compound & symmetry & system & theory & volume [Å^3/atom] & observed \\
\hline
Hg2Pb & Fd-3m & - & PET-OMat-S (machine-learned potential) & 28.0 & - \\
Co1 Ge1 Ni1 Si1 & P2$_{1}$ & under biaxial strain of -2% in the (001) plane & PET-MAD-S 1.6 (machine-learned potential) & 11.4 & - \\
In1 O6 Sc3 & Cm & - & DFT-PBE & 13.7 & - \\
t-tellurium & - & - & DFT-r2SCAN & 36.2 & volume = 33.94 Å³/atom (diffraction) \\
Al1 Co1 Ti2 & R3m & - & PET-OMat-S (machine-learned potential) & 15.0 & - \\
Mn1 Se2 Zn1 & P$\bar{6}$m2 & - & MACE-MPA-0 (machine-learned potential) & 23.7 & - \\
O3 S3 Sc4 & P2/m & under 4 GPa pressure & DFT-PBEsol & 14.7 & - \\
O6 Pb1 Sr1 Ti2 & I$\bar{4}$2m & - & DFT-PBEsol & 11.9 & - \\
Co1 Mn2 Ni1 P2 & Pmn2$_{1}$ & under biaxial strain of +1.5% in the (001) plane & MACE-MPA-0 (machine-learned potential) & 11.6 & - \\
RbCoAsO4 & Pna21 & - & PBE+U & 17.6 & - \\
wurtzite zinc sulphide & - & initial structure: wurtzite & DFT-PBE & 20.2 & volume = 19.81 Å³/atom (diffraction) \\
Ge5 Si1 Sn4 & Imm2 & +1.5% uniaxial deformation along [010] & GFN1-xTB (tight binding) & 27.3 & - \\
Co7 Pd3 & P3m1 & -1% uniaxial deformation along [1$\bar{1}$00] & DFT-PBE & 12.4 & - \\
Ga1 In1 P1 Sb1 & Pmm2 & - & DFT-r2SCAN & 27.2 & - \\
Pb1 Pt2 S2 Te1 & P$\bar{4}$m2 & under biaxial strain of +0.8% in the (100) plane & DFT-PBE & 25.4 & - \\
Al1 Ga1 P2 & P3m1 & under 1.5 GPa pressure & PW91 & 20.7 & - \\
Co1 Mn1 Ni1 Pd1 & Pmm2 & - & DFT-PBE & 12.8 & - \\
HfZrSe4 & P21/m & - & SevenNet-l3i5 (machine-learned potential) & 23.4 & - \\
Cd1 Ge2 Mg1 O6 & R3 & - & DFT-PBE & 10.9 & - \\
Co3 Fe2 Pt2 & I4/mmm & - & MACE-MPA-0 (machine-learned potential) & 12.8 & - \\
In1 Li1 O6 Sn2 & Pmm2 & under biaxial strain of -0.5% in the (001) plane & MACE-MPA-0+D3(BJ) (machine-learned potential) & 13.9 & - \\
PtAu & R-3m & - & DFT-PBE & 16.8 & - \\
MgZn3S4 & P3m1 & -1.2% uniaxial strain along [0001] & DFT-PBEsol & 19.9 & - \\
cristobalite-type BAsO4 & I-4 & +2% biaxial strain in the (110) plane & DFT (LDA) & 11.3 & unstrained BAsO4 (I-4): volume = 11.26 Å³/atom (diffraction) \\